Calculated properties

Crystal  Space group  System  measured  Functional  Remark  Result
Ag1 In1 Sr1 Zn2(100) slab  Imm2  4.3 Å film  -  optPBE-vdW  -  calculated energy gap 0.00 eV
Ti1 W7  P-4m2  Ag atom occupying a Ti lattice site, 1 in 4  -  DFT-r2SCAN  -  DOS within ~0.4 eV of E$_F$ 0.605 states/eV per atom
lanthanum oxide bromide (LaOBr)  P4/nmm  -  band gap 5.35 eV (powder, diffuse reflectance)  DFT-HSE06  doubtful: it relaxed to a cell whose proportions differ from the given one's by over 8%  calculated smallest direct gap 5.518 eV
Pt1 Sb2 Zr6  P31m  Ga atom occupying a Sb lattice site, 1 in 12  -  DFT-PBEsol  -  DOS within ~0.4 eV of E$_F$ 0.771 states/eV per atom
silver orthothiophosphate (Ag$_3$PS$_4$)  Pmn2$_1$  Au atom occupying a P lattice site, 1 in 4  -  DFT-HSE06  doubtful: it includes the strain energy of another functional's geometry  substitution energy E$_{sub}$ 4.61 eV
chalcopyrite CuInS2  I-42d  Rh substituting for Cu, 1 in 8  -  DFT-PBEsol  doubtful: the moment doesn't fit the electron count, so bands are partly filled on this k-mesh  total spin magnetic moment of the cell 0.741 Bohr magnetons; highest spin moment of any atom 0.343 Bohr magnetons
Ga1 In4 N6 Sc1  Cm  S atom occupying a N lattice site (site 5 of 6), 1 in 18  -  DFT-r2SCAN  -  unit-cell edge length a 12.78 angstrom; cell length b 3.528 angstrom; c lattice constant 8.328 angstrom; mean dopant–neighbour distance over the 4 closest atoms 2.478 angstrom; ΔV/V (per-atom volumes) 3.473 %
PtCu2  P-3m1  -  -  HSE12s  -  DOS within ~0.2 eV of E$_F$ 0.260 states/eV per atom
Ba1 In8 Ir2 Rh4 Sr1  P2/m  -  -  vdW-DF2  -  DOS within ~0.4 eV of E$_F$ 0.547 states/eV per atom
Sc4 Zn1  I4/mmm  -  -  DFT-r2SCAN  -  DOS within ~0.4 eV of E$_F$ 1.350 states/eV per atom
Ruddlesden–Popper Sr3Ti2O7  I4/mmm  Si substituting for Ti, 1 in 8  undoped Sr3Ti2O7 (layered perovskite, I4/mmm): band gap 3.2 eV  DFT-PBEsol  -  calculated widest gap in the density of states around E$_F$ 1.875 eV; calculated E$_{LUMO}$ − E$_{HOMO}$ 1.875 eV
Ba1 Pd1 Sn3(100) slab  I4mm  9.8 Å film  -  DFT-HSE06  doubtful  DOS within ~0.2 eV of E$_F$ 0.344 states/eV per atom
As8 Se3  R-3m  P atom occupying a Se lattice site (6-fold site), 1 in 12  -  DFT-r2SCAN  -  DOS within ~0.4 eV of E$_F$ 0.104 states/eV per atom
HfTi7N4  Imm2  (010) surface, 10.4 Å film  -  DFT-HSE06  -  WF 3.60 eV
Mg2Nb2O7  C2/m  -  -  DFT-HSE06  -  shortest interatomic contact 1.813 angstrom
S5 Se1 Zn6(10-10) slab  P31m  5.7 Å film  -  DFT-r2SCAN  -  IP 6.36 eV
As1 Cu1 Ga2 Te2  -  (100)-oriented film, about 10 Å thick (on the ordered crystal's own axes)  -  DFT-HSE06  -  EA 3.96 eV
In2 O1 Sc2 Y2  I4/mmm  -  -  DFT-PBEsol  -  E$_{form}$ -1.29 eV/atom
As1 O6 Sb1 Sr1(11-20) slab  P312  7.7 Å film  -  HSEsol  -  calculated smallest direct gap 4.021 eV
Au3 Sc1(100) slab  Pmmn  9.6 Å film  -  HSE03  -  WF 4.46 eV
La4NiPt5Mn2Si8  Fmm2  -  -  DFT-r2SCAN  -  magnetization M 0.35 μB/atom
Ag1 Nb1 Se3(100) slab  Cmcm  6.9 Å film  -  HISS  -  calculated energy gap 1.12 eV
Al1 Sr1  R-3m  -  -  DFT (LDA)  -  DOS within ~0.2 eV of E$_F$ 0.620 states/eV per atom; mean Fermi velocity ⟨v$_F$⟩ 3.228 10⁵ m/s
Ag1 As1 Ca1 O4  Cmcm  Si atom occupying an As lattice site, 1 in 4  -  HISS  doubtful: the moment doesn't fit the electron count, so bands are partly filled on this k-mesh  calculated widest gap in the density of states around E$_F$ 3.165 eV; calculated E$_{LUMO}$ − E$_{HOMO}$ 0.000 eV; total spin magnetic moment of the cell 0.750 Bohr magnetons; highest spin moment of any atom 0.196 Bohr magnetons